{"compound": "Ba3TiTa4O15", "space_group": "Pc", "method": "r²SCAN", "atomic volume [Å³ per atom]": 14}
{"compound": "Y2Sc2Ga2O", "space_group": "I4/mmm", "method": "r²SCAN", "atomic volume [Å³ per atom]": 20}
{"compound": "Y3PtSn2", "space_group": "Pnma", "method": "r²SCAN", "atomic volume [Å³ per atom]": 26}
{"compound": "Na3MnPu2Se6", "space_group": "C2/m", "method": "r2SCAN+rVV10", "atomic volume [Å³ per atom]": 25}
{"compound": "FrLiBeF4", "space_group": "P21/c", "method": "r²SCAN", "atomic volume [Å³ per atom]": 16}
{"compound": "LaCo4Ge2", "space_group": "P42/mnm", "method": "r²SCAN", "atomic volume [Å³ per atom]": 15}
{"compound": "InTiS2", "space_group": "R-3m", "method": "r²SCAN", "atomic volume [Å³ per atom]": 21}
{"compound": "Y5Zn2Te2", "space_group": "Cmce", "method": "r2SCAN+rVV10", "atomic volume [Å³ per atom]": 26}
{"compound": "MnNi6In", "space_group": "P4/mmm", "method": "r²SCAN", "atomic volume [Å³ per atom]": 12}
{"compound": "RbCrP2Se7", "space_group": "C2", "method": "r2SCAN+rVV10", "atomic volume [Å³ per atom]": 28}
{"compound": "Bi3RhO7", "space_group": "C2221", "method": "r²SCAN", "atomic volume [Å³ per atom]": 14}
{"compound": "MoRh2Zn2", "space_group": "Cmmm", "method": "r²SCAN", "atomic volume [Å³ per atom]": 15}
{"compound": "NaLi2TlI4", "space_group": "I-42m", "method": "r2SCAN+rVV10", "atomic volume [Å³ per atom]": 40}
{"compound": "CoNi2PtN", "space_group": "P4/mmm", "method": "r²SCAN", "atomic volume [Å³ per atom]": 11}
{"compound": "Ag7CuF12", "space_group": "P-1", "method": "r2SCAN+U", "atomic volume [Å³ per atom]": 14}
{"compound": "K3AuBi2", "space_group": "C2/c", "method": "r2SCAN+rVV10", "atomic volume [Å³ per atom]": 35}
{"compound": "GaTaO4", "space_group": "I41md", "method": "r²SCAN", "atomic volume [Å³ per atom]": 11}
{"compound": "SrLaPd4Sn2", "space_group": "P-6m2", "method": "r²SCAN", "atomic volume [Å³ per atom]": 23}
{"compound": "CaMn6GaGe5", "space_group": "P-6m2", "method": "r²SCAN", "atomic volume [Å³ per atom]": 16}
{"compound": "HfWCr", "space_group": "Imma", "method": "r²SCAN", "atomic volume [Å³ per atom]": 17}
{"compound": "Na2CuHgF6", "space_group": "P21/c", "method": "r2SCAN+U", "atomic volume [Å³ per atom]": 13}
{"compound": "La3Co2Zn2", "space_group": "C2/m", "method": "r²SCAN", "atomic volume [Å³ per atom]": 24}
{"compound": "Na2PuO4", "space_group": "Pbam", "method": "r2SCAN+U", "atomic volume [Å³ per atom]": 13}
{"compound": "RbUZrTe5", "space_group": "Pmma", "method": "r2SCAN+rVV10", "atomic volume [Å³ per atom]": 34}
{"compound": "LaUO2I2", "space_group": "P4mm", "method": "r2SCAN+rVV10", "atomic volume [Å³ per atom]": 26}
{"compound": "La3TaN4", "space_group": "Pmn21", "method": "r²SCAN", "atomic volume [Å³ per atom]": 19}
{"compound": "Sc5Al2Bi", "space_group": "I4/mcm", "method": "r²SCAN", "atomic volume [Å³ per atom]": 22}
{"compound": "BiSbPo3", "space_group": "R3m", "method": "r2SCAN+rVV10", "atomic volume [Å³ per atom]": 36}
{"compound": "TlZnSbCl6", "space_group": "P312", "method": "r2SCAN+rVV10", "atomic volume [Å³ per atom]": 29}
{"compound": "TaCu5", "space_group": "P4/mmm", "method": "r²SCAN", "atomic volume [Å³ per atom]": 13}
{"compound": "SiO2", "space_group": "Pna21", "method": "r²SCAN", "atomic volume [Å³ per atom]": 15, "experimental value": "SiO2 (P3221): volume = 12.56 Å³/atom (diffraction)"}
{"compound": "Fe2Mo3O12", "space_group": "P-1", "method": "r2SCAN+U", "atomic volume [Å³ per atom]": 15}